First-principles data

1. hexagonal EuIn$_{2}$As$_{2}$ (P6$_{3}$/mmc): hybrid DFT (HSE06) a-axis lattice constant 4.240 Å, unit cell dimension c 18.052 Å [experiment: a = 4.207, c = 17.889 Å (hexagonal, single crystal, 90 K)]
2. vacancy-ordered double perovskite Cs$_{2}$SnBr$_{6}$: DFT (PBEsol) a-axis lattice constant 10.813 Å [experiment: a = 10.8 Å]
3. orthorhombic AgIO$_{3}$ (Pca2$_{1}$): PBE0 calculated E$_{g}$ 4.81 eV [experiment: band gap 3.4 eV (approximate value)]
4. monoclinic Bi$_{2}$Hg$_{3}$S$_{2}$Cl$_{8}$ (C2/m): hybrid DFT (HSE06) enthalpy of formation -0.79 eV/atom
5. hexagonal IrSi$_{3}$ (P6$_{3}$mc): revPBE net spin moment 0.00 μB per atom
6. orthorhombic OsB$_{2}$: revTPSS volume 9.0 Å^3/atom [experiment: volume 9.14 Å³/atom (diffraction)]
7. L12-ordered CoPt$_{3}$: vdW-DF-cx bulk modulus K 237 GPa
8. layered perovskite Sr2RuO4 (I4/mmm): SCAN isotropic shear modulus 80.3 GPa, orientation-averaged Young's modulus 205 GPa, orientation-averaged Poisson's ratio 0.278, second-order elastic constant C$_{11}$ 321 GPa, second-order elastic constant C$_{12}$ 66.2 GPa, second-order elastic constant C$_{13}$ 84.8 GPa [experiment: shear modulus 66.8 GPa (a Voigt average, at room temperature, from the elastic constants, on a single crystal), C11 232 GPa (single crystal, 300 K, resonant ultrasound spectroscopy), C12 128 GPa (single crystal, 4 K, pulse-echo ultrasound), C13 85 GPa (tetragonal layered perovskite, single crystal, 4 K, resonant ultrasound spectroscopy)]
9. cubic CeIr$_{2}$ (Fd$\bar{3}$m): HSEsol net spin moment 0.32 μB per atom
10. farringtonite (Mg$_{3}$(PO$_{4}$)$_{2}$): PBE+D3 a-axis lattice constant 5.105 Å, unit-cell edge length b 8.243 Å, unit cell dimension c 8.871 Å, beta 121.23 degrees [experiment: a = 5.079 Å (298 K, powder XRD, on the paper's own axes)]
11. monoclinic Pb$_{5}$S$_{2}$I$_{6}$ (C2/m): r2SCAN+rVV10 a-axis lattice constant 14.400 Å, unit-cell edge length b 4.451 Å, unit cell dimension c 14.642 Å, beta 98.04 degrees [experiment: a = 14.338, b = 4.437, c = 14.552 Å (single crystal, single-crystal X-ray diffraction, on the paper's own axes)]
12. spinel CdFe$_{2}$O$_{4}$ (Fd$\bar{3}$m): PBE0 calculated E$_{g}$ 4.17 eV [experiment: band gap 2.3 eV (n-type)]
13. Co2TiSi (Fm-3m): r2SCAN0 a-axis lattice constant 5.728 Å [experiment: a = 5.743 Å]
14. β-FeB (Pnma): revPBE bulk modulus K 273 GPa [experiment: bulk modulus 248 GPa (powder, X-ray diffraction in a diamond anvil cell to 24 GPa)]
15. α-SrSiO3 (C2/c): LAK volume 15.1 Å^3/atom [experiment: volume 14.87 Å³/atom (293 K, diffraction)]
16. kagome Fe$_{3}$Sn$_{2}$ (R$\bar{3}$m): optB86b-vdW a-axis lattice constant 5.286 Å, unit cell dimension c 19.587 Å [experiment: a = 5.34, c = 19.8 Å]
17. galenobismutite (PbBi$_{2}$S$_{4}$): BLYP, Reuss's bound, as under hydrostatic pressure (remark: it relaxed far from the starting structure) bulk modulus K 18 GPa [experiment: bulk modulus 43.9 GPa (galenobismutite, single crystal, single-crystal X-ray diffraction)]
18. hexagonal YSi$_{2}$ (P6/mmm): HSE06+D3 a-axis lattice constant 3.984 Å, unit cell dimension c 3.913 Å [experiment: a = 3.85, c = 4.14 Å (diffraction)]
19. Tl2Te (C2/c): DFT (r2SCAN) volume 34.9 Å^3/atom [experiment: volume 32.68 Å³/atom (293 K, diffraction)]
20. CdCl2-type MnCl$_{2}$: HSEsol spin magnetic moment μ$_{S}$ on the manganese atom 4.47 μ_B
21. orthorhombic LuSi (Cmcm): SCAN volume 19.6 Å^3/atom
22. double perovskite La$_{2}$MgTiO$_{6}$, using the r²SCAN-relaxed structure: HISS calculated E$_{g}$ 5.73 eV
23. 1T-CrTe$_{2}$: rev-vdW-DF2 spin magnetic moment μ$_{S}$ on the chromium atom 2.67 μ_B
24. fcc Rh: BEEF-vdW a-axis lattice constant 3.853 Å [experiment: a = 3.803 Å (fcc, 298 K)]
25. rhombohedral CsGeI$_{3}$: r2SCAN0 calculated direct gap E$_{g}$^dir 2.17 eV [experiment: band gap 1.74 eV (300 K, band-edge photoluminescence peak)]
26. monoclinic Li$_{3}$NiCoMnO$_{6}$ (C2): r2SCANh volume 8.3 Å^3/atom
27. perovskite KMgF3 (Pm-3m): r2SCAN, harmonic maximum phonon frequency at Γ with the non-analytical term correction 567 cm⁻¹
28. monoclinic Na$_{2}$Zn$_{3}$(SeO$_{3}$)$_{4}$ (C2/c): HSE06+D3 a-axis lattice constant 11.950 Å, unit-cell edge length b 6.667 Å, unit cell dimension c 14.496 Å, beta 90.51 degrees
29. corundum-type Ti2O3 (R-3c): BLYP net spin moment 0.00 μB per atom
30. orthorhombic GdMnO$_{3}$: DFT (r2SCAN) volume 11.6 Å^3/atom [experiment: volume 11.59 Å³/atom (diffraction)]
31. hexagonal Sc$_{2}$Al (P6$_{3}$/mmc): MS2 a-axis lattice constant 4.872 Å, unit cell dimension c 6.187 Å [experiment: a = 4.888, c = 6.166 Å (Ni2In type, powder, X-ray diffraction)]
32. cubic SrTiO$_{3}$: B3LYP (remark: the highest of several) longitudinal optical phonon frequency at the Γ point 759 cm⁻¹